{"formula": "Nb2O2IBr3", "sg": "P1", "xc": "HSE06+D3(BJ)", "remark": "doubtful", "hole eff. mass (directional harmonic avg.) [m0]": 7.446}
{"formula": "rhombohedral Ni₃C", "xc": "r2SCAN meta-GGA", "calculated energy band gap [eV]": 0.00}
{"formula": "3R beta-CuCNS", "sg": "R3m", "xc": "HSE06 hybrid DFT", "calculated energy band gap [eV]": 3.42, "experiment": "band gap = 3.6 eV (beta, hexagonal (rhombohedral), powder, UV-visible absorption)"}
{"formula": "Ta2VGeSi5", "sg": "C2", "xc": "OFR2", "N(E) within ~0.2 eV of E_F [states/eV per atom]": 0.405}
{"formula": "Sc6Ga2O", "sg": "Fm-3m", "xc": "r2SCAN meta-GGA", "remark": "without LO-TO splitting", "highest phonon wavenumber at q = 0 (without LO–TO splitting) [cm-1]": 451}
{"formula": "Sn₃PtBa", "sg": "I4mm, no. 107", "xc": "PET-OMat-S (machine-learned potential)", "remark": "without LO-TO splitting", "highest phonon wavenumber at q = 0 (without LO–TO splitting) [cm-1]": 161}
{"formula": "V₃C₂Si", "sg": "P6₃/mmc, no. 194", "xc": "r2SCAN meta-GGA", "ρ [g/cm3]": 5.426, "⟨d_NN⟩ [Å]": 2.112, "lattice parameter along the a axis [Å]": 2.922, "c-axis lattice parameter [Å]": 16.96, "mean radius of the first coordination shell around the vanadium site [Å]": 2.045}
{"formula": "Al₂IrMo₅", "sg": "P4̄m2, no. 115", "xc": "r2SCAN meta-GGA", "calculated energy band gap [eV]": 0.00}